Computed values

tetragonal In₂Te₅ (I4/m, no. 87)
functional: PET-OMat-S (machine-learned potential)
volume: 36.9 Å^3/atom
experiment: In2Te5 (C2/c): volume = 35.19 Å³/atom (diffraction)

monoclinic ordered W₀.₅Mo₀.₅Se₂ (C2/m, no. 12), 2D form, thickness of 2 layers
functional: rev-vdW-DF2
ionisation energy: 5.20 eV

Eu3Zn6AsP5 (P31m)
functional: GGA-PBEsol
remark: doubtful
average DOS within approximately ±0.4 eV of the Fermi level: 0.540 states/eV per atom
spin polarization around the Fermi energy: 75.19 %

rhombohedral LuGa₂AlO₆ (R3, no. 146), Zn_Al center, substitution level 1/4
functional: GGA-PBEsol
total magnetic moment per cell: 1 μ_B
maximum site-projected spin moment: 0.105 μ_B

R8 Ge (R3̄, no. 148), P_Ge center (site 2 of 2), substitution level 1/32
functional: vdW-DF-C09
remark: doubtful: it includes the strain energy of another functional's geometry
energy of substitution: 0.23 eV

tetragonal Sn₃CuO₄ (P4mm, no. 99), In_Cu center, substitution level 1/4
functional: AM05
average DOS within approximately ±0.4 eV of the Fermi level: 0.191 states/eV per atom

cubic CaLaCd₂ (Fm3̄m, no. 225), (110) surface, 5.4-Å-thick slab
functional: GGA-PBEsol
electron work function: 3.28 eV

cubic YSn₃ (Pm3̄m, no. 221), (111) surface, 5.3-Å-thick slab
functional: r²SCAN
electron work function: 3.86 eV

Co2CrSi (Fm-3m), Ga substituting for Si, 1 in 8
functional: GGA-PBE
remark: doubtful: the average over energy may be far from the value at the Fermi level itself, and can even change the other way
spin polarization around the Fermi energy: 84.41 %

trigonal Ga₃Al₃P₂As₄ (P3m1, no. 156), V_Ga[0] center (site 1 of 3), periodic cell with 36 atoms
functional: GGA-PBEsol
average outward relaxation of the first-neighbor shell around the defect: -0.324 Å
largest atomic shift in the host crystal: 0.361 Å

TiSi, slab cut parallel to the (100) plane, approx. thickness 10 Å, C instead of the outermost Si
functional: DFT-LDA
average DOS within approximately ±0.2 eV of the Fermi level: 0.525 states/eV per atom

tetragonal Ba₃PbTi₄O₁₂ (I4mm, no. 107)
functional: PBE+U
remark: doubtful: it relaxed to a cell whose proportions differ from the given one's by over 8%
volume: 13.2 Å^3/atom